Calculated properties

Formula  Space group  Case  Functional  Remark  Result  expt.
Li3Mg3Ag2  Amm2  +2% biaxial strain in the (001) plane, other dimensions held  PBE+D4  -  mean density of states in a window of roughly ±0.2 eV centred on E<sub>F</sub> 0.343 states/eV per atom  -
tetrataenite (FeNi)  -  -  LDA  -  total magnetic moment per atom 1.54 μB/atom  Fe0.5Ni0.5 (alloy, Fm-3m): saturation moment per atom = 1.69 μB (experimental value quoted from Swartzendruber et al.)
TiNbN<sub>2</sub>  P4/mmm  +0.75% (001) biaxial strain  PBE  -  strain along the (001) plane normal -0.310 %  -
RbTlSnF<sub>6</sub>  P3m1  -  SevenNet-0 (machine-learned potential)  -  elastic tensor component C<sub>44</sub> 7.95 GPa; ν (Hill average) 0.340; longitudinal sound speed in the polycrystalline material 2.497 km/s; S-wave velocity of the polycrystalline material 1.230 km/s; elastic-constant Debye temperature T<sub>D</sub> 156.1 K  -
α-cesium chloride  -  +1.5% (001) biaxial strain  PBE  -  cell volume per atom 38.2 Å³/atom  unstrained CsCl (Pm-3m): volume = 35.04 Å³/atom (diffraction)
lanthanum scandate  I4/mcm  -  PBE  -  cell volume per atom 13.4 Å³/atom  LaScO3 (Pnma): volume = 13.31 Å³/atom (diffraction)
InAlPAs  R3m  -1.5% biaxial strain parallel to (0001), zero out-of-plane strain  LDA  -  directional harmonic mean hole mass ⟨1/m<sub>h</sub>*⟩⁻¹ 0.167 m_e; strain energy per atom 5.886 meV/atom; mean in-plane stress σ<sub>∥</sub> (positive = tensile) -2.757 GPa  -
Hf<sub>2</sub>ZrNbO<sub>8</sub>  Pmm2  +1.5% (001) biaxial strain  SevenNet-l3i5 (machine-learned potential)  -  strain energy per atom 8.312 meV/atom; mean in-plane stress σ<sub>∥</sub> (positive = tensile) 7.689 GPa  -
TiPt<sub>3</sub>Si<sub>4</sub>  Pm  +1.5% (001) biaxial strain  PBE  -  strain energy per atom 4.685 meV/atom; mean in-plane stress σ<sub>∥</sub> (positive = tensile) 3.110 GPa  -
Ba<sub>2</sub>TiTaO<sub>6</sub>  P4/mmm  uniaxial strain ∥ [001]: +2.4%  r2SCAN  -  cell volume per atom 13.5 Å³/atom  -
trigonal Te  P3121  at 1.5 GPa  PBE+D3(BJ)  -  a-axis length 4.216 Å; cell parameter along the c axis 5.954 Å; D<sub>calc</sub> 6.936 g/cc; mean NN distance 2.912 Å  Te (A8, P3121) at ambient pressure: a = 4.45 Å (293 K); Te (metallic, P3121) at ambient pressure: density = 6.25 g/cm³ (293 K)
PbCd6HgSe8  Pm  +0.5% biaxial strain in the (001) plane  LDA  -  strain energy per atom 0.290 meV/atom; mean in-plane stress σ<sub>∥</sub> (positive = tensile) 0.321 GPa  -
Li2NbBiO6  R3  -  PBEsol  -  a-axis length 5.346 Å; cell parameter along the c axis 14.29 Å; D<sub>calc</sub> 5.800 g/cc; mean NN distance 2.015 Å; shortest Bi–neighbor distance in the first coordination shell 2.071 Å; maximum first-shell Bi–neighbour separation r<sub>max</sub> 2.198 Å  -
ErTlSe<sub>2</sub>  R-3m  -  HSE03  -  largest local magnetic moment (spin contribution) 3.000 μ_B  -
SnGeSi<sub>2</sub>O<sub>8</sub>  Immm  uniaxial strain ∥ [100]: -1%  rigid-ion Morse (force field)  -  cell volume per atom 9.4 Å³/atom  -
ordered SnS<sub>0.5</sub>Se<sub>0.5</sub>  -  nanosheet, uniaxial Δa/a<sub>0</sub> = +2.4% at fixed transverse dimensions, with a the shortest lattice vector  PET-OMAD-S (machine-learned potential)  -  strain energy per atom 3.477 meV/atom; uniaxial stress as force per unit width (positive for tension) 1.055 N/m  -
NdCoAuSi<sub>3</sub>  P-6m2  -  MACE-MPA-0 (machine-learned potential)  not the ground state  lowest Γ-point phonon frequency excluding acoustic modes (imaginary reported as negative) -83.37 cm⁻¹  -
platinum diselenide  -  nanosheet, at the lattice parameters of PtS<sub>2</sub>  PBE  -  mean NN distance 2.498 Å; vertical distance between the top and bottom atoms 2.823 Å; mean Se-site bond distance (CN = 3) 2.498 Å  -
In2GaAlAs4  Pmm2  -  PBE+D4  -  computed lowest direct bandgap 0.280 eV  -
CuP<sub>2</sub>SbSe<sub>6</sub>  P-31c  -0.8% (11-20) biaxial strain  GLLB-SC  -  electron band mass 0.18 m_e  -
Ta<sub>3</sub>SbO<sub>10</sub>  Pmm2  -  HSE06@PBE  -  computed lowest direct bandgap 3.233 eV  -
KSrCO<sub>3</sub>F  P-6m2  +3% biaxial strain parallel to (11-20), zero out-of-plane strain  PBE  -  computed electronic band gap 3.88 eV  unstrained KSrCO3F (P-6m2): optical gap = 6.36 eV (single crystal, UV transmission cut-off wavelength)
SrPdO<sub>2</sub>  P4/mmm  -  PBEsol  doubtful  mean density of states in a window of roughly ±0.2 eV centred on E<sub>F</sub> 0.516 states/eV per atom  -
MnFe<sub>2</sub>Co  P-6m2  -  LDA  -  mean density of states in a window of roughly ±0.2 eV centred on E<sub>F</sub> 1.578 states/eV per atom; average v<sub>F</sub> 2.458 10⁵ m/s; largest local magnetic moment (spin contribution) 0.000 μ_B  -